According to a learned potential, Reuss's bound at 300 K, on a structure that the potential relaxed and DFT didn't, LiCuSe [F-43m, No. 216] has a Reuss bulk modulus at 300 K from a machine-learning interatomic potential of 55.4 GPa.
According to r²SCAN, CsCl-type TiOs has a heat of formation of -0.81 eV per atom.
At the LDA level, Nb2AlB3 [P6/mmm, No. 191] shows a magnetic moment of 0.00 μB/atom.
At the r²SCAN level, cubic YH3 shows a mass per unit volume of 4.46 g/cm³, an energy relative to competing phases of 85 meV atom⁻¹ and a N(E_F) of 0.07 per eV per atom. Experiment gives YH3 (hexagonal close-packed) a density of 3.946 g/cm³ (X-ray density).
According to an optimally tuned hybrid (PBE-based, with a spin-orbit correction), AcMgGeH [P-6m2, No. 187] has a min. direct gap minus E_g (optimally tuned hybrid DFT) of 0.00 eV.
According to HSE06+D3, α-ZrNCl has a cell volume per atom of 18.9 Å3/atom. In the lab, ZrNCl (R-3m) shows a volume of 17.29 Å³/atom (diffraction).
According to r2SCAN+rVV10, Be10P2Se7 [I-4m2, No. 119] has a heat of formation of -0.78 eV per atom.
According to r2SCAN+rVV10, LiAgNb2O6 [R3, No. 146] has a cell volume per atom of 11.5 Å3/atom.
According to r2SCAN+D4, for the best-conducting or the mean polarisation, Bi2Ti2PoS4 [P-6m2, No. 187] (remark: above a zero of ε1 at 1.87 eV that is too damped to count) has a lowest plasmon excitation energy (polarization-averaged or polarized along the best-conducting direction) of 8.14 eV.
According to r2SCAN+rVV10, LiSb2Te [P4/mmm] has an energy width ΔE of the transparent range above the lowest plasmon resonance of 0.00 eV, a width of the hyperbolic energy window of 0.00 eV, a CIELAB chroma C*_ab of 0.00, a L* of 98, a color coordinate a* of 0.00 and a yellowness (b*) of 0.00.
At the r²SCAN level, TlVO2(TeO3) [Pna21, No. 33] shows an optical dielectric constant of 5.04, a minimum optical vibrational frequency of 38 cm⁻¹, a highest Γ-point phonon frequency including LO–TO splitting of 936 cm⁻¹, a refractive index for light polarised along the slowest principal axis of 2.29 and a largest principal Born effective charge of V of 6.07 e.
According to r²SCAN, Hf4BSe3 [R3m] has a heat of formation of -1.22 eV per atom.
According to r²SCAN, LiMg2Hg2 [P4/mbm, No. 127] has a cell volume per atom of 21.3 Å3/atom.
At the r²SCAN level, SrCo2Ge2O7 [Cmcm] shows a cell volume per atom of 14.4 Å3/atom.
According to isotropic Eliashberg theory in PBEsol, perovskite-type Sc3InB has a T_c (isotropic Migdal–Eliashberg) of 5.4 K.
According to r²SCAN, Rb5LiMoO6 [P-42m] has a magnetic moment of 0.00 μB/atom.
According to r²SCAN, ZrIBr [Pnma, No. 62] has a largest principal effective mass of holes of 1.22 m_e, a splitting between the top two valence bands at the VBM of 0.40 eV, a minimum CB to CB+1 separation ΔE_min around the CBM of 0.00 eV, a minimum splitting between the top two valence bands near the VBM of 0.13 eV, a mean m* of the heavier charge carrier (r²SCAN) of 1.06 m_e and a r2SCAN contrast between electron and hole directions of 14.6.
At the GGA-PBE level, HfZrN [R3m] shows a magnetic moment of 0.00 μB/atom.
At the PBEsol+DMFT at 600 K level, VOBr [P4/mmm, No. 123] (double counting: following, kelvin: 600) shows a proportion of states on the magnetic ions at the poorer edge of the DMFT band gap, defined as 0 if the gap is absent or set by a broad band of 0.0 %.
At the r2SCAN+rVV10 level, KVBr6 [I-4] shows a static dielectric constant κ of 20.3.
According to r²SCAN, BaScO(BO3) [P-6, No. 174] has a G-modulus of 39.1 GPa and a modulus of elasticity in tension of 104 GPa.
At the rev-vdW-DF2 level, α-CdSO4 shows a magnetic moment of 0.00 μB/atom.
According to r2SCAN, from the optical spectrum, CaIrSn2 [Cmcm, No. 63] has a plasma frequency of the conduction electrons of 4.04 eV.
According to r²SCAN, Sr(N3)2 [I4/mcm] has a calculated electronic band gap of 3.31 eV.
According to HSE, SbCN3 [R-3c, No. 167] has a static dielectric constant κ of 15.0.
According to r2SCAN+rVV10, RbSnIBr2 [P4/mbm, No. 127] has a mass per unit volume of 4.22 g/cm³, an energy relative to competing phases of 34 meV atom⁻¹ and a cohesive energy of 2.94 eV per atom.
According to r2SCAN+rVV10 with independent particles and r2SCAN+rVV10's gap, at long wavelengths, KScSe2 [R-3m, No. 166] (gap: own, wavelength: 589, thickness: 500) has a long-wavelength refractive index (IPA) of 2.53 and a long-wavelength birefringence in the independent-particle approximation of 0.216.
At the r²SCAN level, SrRh2O4 [Pmmn, No. 59] shows a magnetic moment of 0.00 μB/atom.
According to r²SCAN, Na2BH4 [P21/m, No. 11] has a heat of formation of -0.28 eV per atom.
At the r2SCAN+rVV10 level, NaPb2SbTe4 [Cm, No. 8] shows a cell volume per atom of 32.8 Å3/atom.
According to r2SCAN with independent particles and HSE06's gap, InBO2 [R-3m, No. 166] has a high-frequency dielectric constant ε_∞ in the independent-particle approximation of 6.40, a polarization anisotropy of the absorption onset of 2.88 eV and a theoretical maximum solar cell efficiency for a film 500 nm thick of 33.0 %.
According to GGA-PBEsol, SrInO(OH)3 [P1, No. 1] has a heat of formation of -1.63 eV per atom.